Simulation summary

We ran r²SCAN on BaSr [P4/mmm] and found that its volume per atom is 62.0 Å3/atom. We ran PBEsol on GaBP2 [P-4m2] and found that its volume per atom is 15.5 Å3/atom. We ran PBE on rhombohedral lithium nitrate [R-3c] and found that its volume per atom is 10.2 Å3/atom. We ran AM05 on L11 CuPt and found that its volume per atom is 13.3 Å3/atom. When 3C-silicon carbide (at 8 GPa) is calculated with PBEsol, the volume per atom is 10.0 Å3/atom. As measured, SiC (F-43m) at ambient pressure has a volume of 10.35 Å³/atom (diffraction). We ran PBEsol on In2PAs [P-4m2] and found that its volume per atom is 26.7 Å3/atom. When 2H-aluminum phosphide is calculated with PBEsol, the volume per atom is 20.5 Å3/atom. When cassiterite (tin dioxide) (at 12 GPa) is calculated with PBEsol, the volume per atom is 11.6 Å3/atom. Experimentally, SnO2 (P42/mnm) at ambient pressure has a volume of 11.91 Å³/atom (diffraction). We ran r²SCAN on Li3Sb [Fm-3m] and found that its volume per atom is 17.4 Å3/atom. Experiment gives it a volume of 17.75 Å³/atom (diffraction). When hexagonal tungsten carbide is calculated with r²SCAN, the volume per atom is 10.4 Å3/atom. As measured, it has a volume of 10.38 Å³/atom (300 K, diffraction). We ran PET-OMAD-S (machine-learned potential) on orthorhombic Ge3O8Pb [Immm] and found that its volume per atom is 10.6 Å3/atom. We ran PBEsol on aluminum nitride (+2% (0001) biaxial strain) and found that its volume per atom is 10.7 Å3/atom. Experiment gives unstrained AlN (P63mc) a volume of 10.43 Å³/atom (diffraction). We ran PBEsol on ZnCdTe2 [P-4m2] and found that its volume per atom is 31.0 Å3/atom. We ran r2SCAN+rVV10 on tetragonal Pd2Si2Zr [I4/mmm] and found that its volume per atom is 15.7 Å3/atom. We ran PBEsol on trigonal AlBPSb [P3m1] (at 6 GPa) and found that its volume per atom is 18.2 Å3/atom. We ran optB88-vdW on cubic BSc3Tl [Pm-3m] and found that its volume per atom is 20.4 Å3/atom. Experimentally, it has a volume of 18.47 Å³/atom (diffraction).